DFT results

Compound & Space group & Method & Calculated smallest direct gap [eV] & measured \\
\hline
orthorhombic germanium diarsenide (GeAs2) & Pbam, No. 55 & r2SCAN+D3(BJ) & 0.838 & band gap 1.06 eV \\